1. alpha-dysprosium sesquisulfide: rVV10 lattice constant a 7.360 Å, lattice constant b 3.908 Å, lattice constant c 15.287 Å; vs measured: a = 7.284, b = 3.881, c = 15.143 Å (diffraction, on the paper's own axes)
2. half-Heusler HfCoSb (F-43m): MS2 elastic constant C33 306 GPa, elastic constant C44 81.5 GPa, elastic constant C66 81.5 GPa
3. orthorhombic Ag1 Rb2 S4 V1 (Fddd): optB86b-vdW energy of formation -1.0 eV/atom
4. alpha-stannous sulfide: B3LYP volume 31 Å³/atom; vs measured: volume 24.19 Å³/atom (diffraction)
5. orthorhombic Ba1 Hg1 Se2 (Pmc2_1): MS2 calculated least direct gap 1.07 eV; vs measured: band gap 1.56 eV (optical diffuse reflectance spectroscopy)
6. CsCl-type CsBr (Pm-3m): PBE+D3 volume 40 Å³/atom
7. C14 GdRu2: revPBE volume 18 Å³/atom
8. C15 YFe2 (Fd-3m): r2SCAN+D4 energy of formation 0.0 eV/atom